First-principles data

crystal & space group & system & functional & remark & result & expt. \\
\hline
cubic Br3 Cl1 Li4 & No. 221 & - & r2SCAN meta-GGA & - & V/N 20 Å3/atom & - \\
(010) orthorhombic In1 N5 Sc4 surface & No. 71 & 4.5 Å thin film & DFT-LDA & doubtful: it includes the strain energy of another functional's geometry & γ$_{surf}$ 1.4 J/m² & - \\
(11$\bar{2}$0) rhombohedral Ba1 O2 Sr1 surface & No. 166 & 5.7 Å thin film & vdW-DF-cx & - & calculated E$_g$^dir 0.954 eV & - \\
NiAs-type ScTe & - & Sc-site vanadium, +1% biaxial strain in the (0001) plane, 1/18 doping & DFT (PBEsol) & - & substitutional energy 2.3 eV & - \\
tetragonal Ge1 N8 Si5 & No. 82 & neutral vacancy on the Si sublattice (site 1 of 2), supercell size: 28 atoms, reference: pure elements & DFT (PBEsol) & doubtful: it includes the strain energy of another functional's geometry & ΔE$_f$ 10.5 eV & - \\
BiTaS4 & Cm & sheet, 3 layers & PBE+D3(BJ) & doubtful: the cells may differ in a second way, such as a distortion that only some of them made, so their differences needn't come from the stated change & mean interlayer distance 5.891 Å & - \\
monoclinic Mo5 Se7 Te3 & No. 8 & - & PBE+D3(BJ) & - & unit cell dimension a 28.28 Å; unit-cell parameter b 3.346 Å; lattice constant c 6.794 Å; density 7.450 g/cm³; mean distance to the closest neighbouring atom 2.562 Å; lattice angle β of the conventional cell 101.1 deg & - \\
orthorhombic Cl2 Ni1 O2 Sn1 & No. 25 & - & rev-vdW-DF2 & - & unit cell dimension a 3.387 Å; unit-cell parameter b 4.021 Å; lattice constant c 7.597 Å; density 4.499 g/cm³; mean distance to the closest neighbouring atom 2.185 Å; mean interlayer distance 7.597 Å & - \\
CoFe & Cmmm & (100) surface, 5.6 Å film & DFT (PBEsol) & - & γ$_{surf}$ 2.9 J/m² & - \\
rock-salt AgCl & - & - & DFT (PBEsol) & - & E$_{form}$ -0.5 eV atom⁻¹ & formation enthalpy -127.1 kJ/mol, or -0.6587 eV/atom (298 K) \\
cubic Ir4 Sc1 Sr1 & No. 216 & neutral vacancy on the Sr sublattice, supercell size: 24 atoms, reference: pure elements & DFT (PBEsol) & - & ΔE$_f$ 2.1 eV & - \\
orthorhombic Mo1 Si2 Ti1 & No. 31 & neutral antisite Si on the Ti sublattice, supercell size: 32 atoms, reference: pure elements & DFT (PBE) & - & ΔE$_f$ 3.6 eV & - \\
trigonal As1 Ga4 P2 Sb1 & No. 156 & - & DFT (PBE) & - & E$_{form}$ -0.3 eV atom⁻¹ & - \\
sulvanite-type Cu$_3$VSe$_4$ & - & - & DFT (PBE) & - & V/N 23 Å3/atom & - \\
tetragonal WO$_3$ & No. 130 & - & HSE06@PBE & - & calculated band gap 2.6 eV & WO3 (P21/c): band gap 2.8 eV (n-type) \\
(110) CaF2-type PtGa$_2$ surface & - & 4.2 Å thin film & DFT (PBE) & - & DOS within ~0.2 eV of E$_F$ 0.518 states/eV per atom & - \\
monoclinic Mg1 N8 Si2 Sn2 Zn3 & No. 5 & - & PET-MAD-S 1.6 (machine-learned potential) & - & bulk modulus K 166 GPa & - \\
triclinic Hf4 S12 Sn1 Ti1 & No. 2 & 2D form, 1-layer-thick film & r2SCAN+D3(BJ) & - & energy of cleavage 0.3 J/m² & - \\
tellurantimony (Sb$_2$Te$_3$) & - & 2D form, 1-layer-thick film & r2SCAN+D3(BJ) & - & energy of cleavage 0.3 J/m² & - \\
Ga2AlAs3 & P1 & neutral Al vacancy (site 1 of 2), 24-atom cell, from the pure elements & AM05 & doubtful: it includes the strain energy of another functional's geometry & ΔE$_f$ 3.6 eV & - \\
cubic double perovskite Cs$_2$AgInBr$_6$ & - & - & HSEsol & doubtful & calculated largest spacing between adjacent energy levels near the Fermi level 1.228 eV & optical gap 2.36 eV (powder, diffuse reflectance) \\
(11$\bar{2}$0) trigonal C1 O1 Ta1 W1 surface & No. 156 & 7.6 Å thin film & DFT (PBE) & - & work function 4.2 eV & - \\
monoclinic Mo2 Nb2 S5 Se1 & No. 6 & - & GFN1-xTB (tight binding) & - & calculated band gap 0.0 eV & - \\
Cs3Rb3Au2Ge8 & Pmm2 & - & DFT-LDA & doubtful & orientationally averaged effective hole mass (harmonic average) 0.400 m0 & - \\
(11$\bar{2}$0) trigonal Fe1 Te2 Zn1 surface & No. 164 & 6.3 Å thin film & DFT (PBEsol) & doubtful & DOS within ~0.2 eV of E$_F$ 0.846 states/eV per atom & - \\
(110) chalcopyrite ZnSnAs$_2$ surface & - & 6.2 Å thin film & r2SCAN meta-GGA & - & electron affinity 4.9 eV & - \\
rhombohedral Sb & R-3m & (0001) surface, 14.7 Å film & DFT (PBEsol) & - & mean distance to the closest neighbouring atom 2.914 Å; film thickness (nucleus to nucleus) 12.63 Å; separation of the closest pair of atoms 2.913 Å & - \\
orthorhombic Mo1 O6 W1 & No. 31 & - & DFT-LDA & doubtful: it includes the strain energy of another functional's geometry & E$_{form}$ -2.3 eV atom⁻¹ & - \\
trigonal C1 Nb1 Ta1 & No. 156 & - & DFT (PBEsol) & doubtful & average band velocity magnitude at E$_F$ 3.204 10⁵ m/s & - \\
rhombohedral As2 Hg1 K4 & No. 166 & - & AM05 & - & E$_{form}$ -0.5 eV atom⁻¹ & - \\
(100) orthorhombic C1 Fe2 Si1 Th1 surface & No. 63 & 7.7 Å thin film & r2SCAN+rVV10 & - & DOS within ~0.2 eV of E$_F$ 0.631 states/eV per atom; degree of spin polarisation around E$_F$ -28.32 %; largest local spin magnetic moment μ$_{spin}$ 1.784 μB & - \\
trigonal Pt1 S1 Se1 & No. 156 & Se-site Bi (site 2 of 5), 20% Bi doping & PBE+D3(BJ) & - & DOS within ~0.4 eV of E$_F$ 0.268 states/eV per atom & - \\